Q: What does TPSS give for tetragonal TaRu (+1% (100) biaxial strain, out-of-plane dimension fixed)?
A: The electronic DOS in a window of about ±0.2 eV centered on the Fermi energy is 1.019 states/eV per atom, the average v_F is 4.773 10⁵ m/s, the strain energy is 5.381 meV/atom and the direction-averaged in-plane stress σ_ip (positive for tension) is 5.736 GPa.

Task: estimate the GGA-PBEsol result for TaC (P6₃/mmc) (initialized in the NiAs-type phase).
Answer: electronic DOS in a window of about ±0.2 eV centered on the Fermi energy 0.419 states/eV per atom, average v_F 4.734 10⁵ m/s, arithmetic mean of the Voigt and Reuss shear moduli 184.0 GPa, VRH Young's modulus 462.2 GPa, ΔE relative to the B1 phase 364.7 meV/atom and isotropic Poisson ratio (VRH) 0.256
When TaC (B1, Fm-3m) is measured, the shear modulus is 220 GPa (300 K). When TaC (Fm-3m) is measured, the Young's modulus is 560 GPa and the Poisson's ratio is 0.24 (experiment of Brown et al. 1966).

Q: What does LDA give for Co₃Ir₂Si₅ (P4/mmm)?
A: The electronic DOS in a window of about ±0.2 eV centered on the Fermi energy is 0.718 states/eV per atom, the spin polarization near the Fermi level is -14.18 % and the largest single-site spin moment (m_max) is 0.181 μB.

Task: estimate the mBEEF result for Ru₂CoNiAl₄ (P4mm).
Answer: electronic DOS in a window of about ±0.2 eV centered on the Fermi energy 0.466 states/eV per atom